First-principles data

We ran PET-OMAD-S (machine-learned potential) on orthorhombic NbWO4 (space group Cmmm, No. 65) (+0.8% uniaxial strain along [010]) and found that its average volume per atom is 11.4 Å³ per atom.
When orthorhombic SnSiO4 (space group Cmmm, No. 65) (-1.5% biaxial strain in the (010) plane) is calculated with GGA-PBE, the calculated band-gap energy is 2.52 eV.
When trigonal ReSeTe (space group P-3m1, No. 164) is calculated with PBE+D3(BJ), the average volume per atom is 21.4 Å³ per atom.
When Na2H2BiI (space group Pm) is calculated with GGA-PBE (remark: doubtful), the directional harmonic mean hole mass ⟨1/mh*⟩⁻¹ is 0.686 mₑ.
We ran MACE-MPA-0 (machine-learned potential) on trigonal Rb3As5O9 (space group P31m, No. 157) and found that its average volume per atom is 22.3 Å³ per atom.
When monoclinic lithium metaborate is calculated with PBE+D3(BJ), the me* is 0.63 mₑ.
We ran GGA-PBE on Hg2SSe (space group P3m1) and found that its average volume per atom is 28.9 Å³ per atom.
We ran GFN1-xTB (tight binding) on a nanosheet of tungsten(IV) sulfide (+0.75% biaxial strain in its plane) and found that its minimum optical phonon frequency ω_min at the Γ point (imaginary modes negative) is 305.6 cm^-1.
When cubic AgCuNiSn (space group F-43m, No. 216) is calculated with r2SCAN+rVV10, the calculated band-gap energy is 0.00 eV.
When tetragonal Nb2SiC (space group P4/mmm, No. 123) (+1% biaxial strain in the (001) plane) is calculated with GGA-PBEsol, the average volume per atom is 14.1 Å³ per atom.
Measurements on unstrained K2Zn6O7 (P42nm) find a volume of 13.20 Å³/atom (diffraction). We ran r²SCAN on tetragonal K2Zn6O7 (space group P4_2/mnm, No. 136) (-0.8% biaxial strain in the (001) plane) and found that its average volume per atom is 12.9 Å³ per atom.
When trigonal CdZnS2 (space group P3m1, No. 156) is calculated with GGA-PBEsol, the average volume per atom is 22.0 Å³ per atom.